Simulation summary

* Ti4WRu in #123: HSE (remark: doubtful: it includes the strain energy of another functional's geometry) formation enthalpy -0.23 eV atom⁻¹
* LaAgMgAl4 in #123: r²SCAN (remark: without LO-TO splitting) highest-frequency Γ mode without LO–TO splitting 292 1/cm
* zircon-type HfSiO4: HSE calculated energy gap 6.77 eV [lab value: HfSiO4 (amorphous): band gap 6.0 eV]
* Be4SO3 in #38, biaxial ε∥ = +1%, (001) plane: r²SCAN+D3(BJ) min. optical phonon freq. at Γ (imag. as negative) 142.3 1/cm, mean high-frequency relative permittivity 3.643, long-wavelength refractive index n∞ averaged over polarisation directions 1.909
* chalcopyrite CdSnP2: r²SCAN calculated minimum direct band gap 0.782 eV [lab value: band gap 1.17 eV]
* In3AlAs3Sb in Pmm2: GGA-PBEsol volume per atom 28.1 Å^3/atom
* Sc2HfN3 in #164: HSE calculated energy gap 0.00 eV
* Ba2TiSnO6 in #12, using the Ba2PbSnO6 cell parameters: HSE calculated minimum direct band gap 3.483 eV
* HfTaMoRu in #99: SevenNet-l3i5 (machine-learned potential) (remark: without LO-TO splitting) highest-frequency Γ mode without LO–TO splitting 157 1/cm
* AlSiCN in #156, (0001) plane strained biaxially by +2.4%, remaining dimensions unchanged: r²SCAN (remark: without LO-TO splitting) highest-frequency Γ mode without LO–TO splitting 764 1/cm
* IrNi2MgB in P4/mmm: r²SCAN N(E) within ~0.2 eV of EF 0.170 states/eV per atom
* SrCaSn2O6 in #38: PBEsol+D3(BJ) mixing enthalpy with respect to Cmcm CaSnO3 and Cmcm SrSnO3 5.152 meV/atom
* LuBi2O4Cl in #123, using the SmBi2O4Cl cell parameters: PBEsol+D3(BJ)+U calculated minimum direct band gap 1.318 eV
* Ca2MgCdO4 in #65: GGA-PBEsol static k value 19.9
* Ta3Pd in #65: PET-OMat-S (machine-learned potential) (remark: without LO-TO splitting) highest-frequency Γ mode without LO–TO splitting 173 1/cm
* CaCu2Se2 in P-3m1: SevenNet-0 (machine-learned potential) volume per atom 19.9 Å^3/atom
* Mg2ScZrAu2In2 in #115: r²SCAN ρ_calc 8.370 g/cc, avg. NN distance rNN 2.952 Å, a-axis lattice constant 4.818 Å, c 6.909 Å, mean bond length between the In site and its 8 nearest neighbours 2.964 Å
* Zr2Ge in I4/mcm: PET-MAD-S 1.6 (machine-learned potential) (remark: without LO-TO splitting) highest-frequency Γ mode without LO–TO splitting 240 1/cm
* LiLu2RuO6 in P21/c: SevenNet-l3i5 (machine-learned potential) volume per atom 11.2 Å^3/atom
* La3YBi4 in Cmmm: HSE N(E) within ~0.2 eV of EF 0.087 states/eV per atom, shear modulus (VRH average) 31.14 GPa, polycrystalline Young's modulus (Hill) 78.15 GPa, polycrystalline Poisson's ratio ν (Hill average) 0.255, polycrystalline longitudinal sound velocity 3.458 km/s, transverse wave speed cT in a polycrystalline solid 1.984 km/s
* FrCdICl2 in P4/mmm: DFT-LDA (remark: doubtful: it includes the strain energy of another functional's geometry) mixing enthalpy with respect to Pm-3m FrCdCl3 and Pm-3m FrCdI3 41.00 meV/atom
* SnGeHgO2Cl2 in #8: HSE calculated energy gap 2.80 eV
* Cd3Sn in #123, using the In3Sn cell parameters: r²SCAN free-carrier plasma energy averaged over all directions 8.813 eV, intraband plasma frequency ωp (E ∥ ab) 8.807 eV, free-carrier plasma energy in the c direction 8.825 eV, direction-averaged ρλ 8.522 10⁻¹⁶ Ω m², ab-plane ρ × λ 8.521 10⁻¹⁶ Ω m², ρλ along the c-axis 8.524 10⁻¹⁶ Ω m²
* Zn4S3Te in #160, uniaxial strain ε = -1.5% along [0001]: Stillinger-Weber (force field) (remark: without LO-TO splitting) highest-frequency Γ mode without LO–TO splitting 453 1/cm